r²SCAN gives sylvite (potassium chloride) a mass density of 1.991 g cm⁻³, a nearest-neighbor distance averaged over all atoms of 3.144 Å, a length of lattice vector a of 6.289 Å and an avg. NN distance at the Cl site (6 neighbors) of 3.144 Å. As measured, it has a density of 1.988 g/cm³ (directly measured bulk density) and a = 6.29 Å (face-centered cubic, powder).
PET-OMat-S (machine-learned potential) predicts that Ge5SiN8 in No. 82 has an E_form of -0.2 eV per atom.
GGA-PBEsol predicts that CuAl in No. 227 has an atomic volume of 13 Å³/atom. Measurements on CuAl (C2/m) find a volume of 14.03 Å³/atom (diffraction).
rVV10 gives MoSeTe in P-6m2 (-4.5% biaxial strain in the (0001) plane, other dimensions held) (remark: without LO-TO splitting) a highest phonon wavenumber at q = 0 (without LO–TO splitting) of 333 cm^-1.
GGA-PBEsol predicts that InNO4 in P3121 (remark: doubtful) has an orientationally averaged effective hole mass (harmonic average) of 6.747 m_0.
DFT-LDA predicts that B1 scandium arsenide (-2% equibiaxial strain in (001)) has a lowest ω_opt(Γ) (< 0 if imaginary) of 249.0 cm^-1.
DFT-LDA gives Mn2PtNi in No. 123 (remark: not the ground state) a net spin moment of 2.0 Bohr magnetons per atom.
SevenNet-0+D3(BJ) (machine-learned potential) predicts that scandium aluminate in No. 140 has an atomic volume of 10 Å³/atom. Experimentally, ScAlO3 (Pnma) has a volume of 9.30 Å³/atom (283 K, diffraction).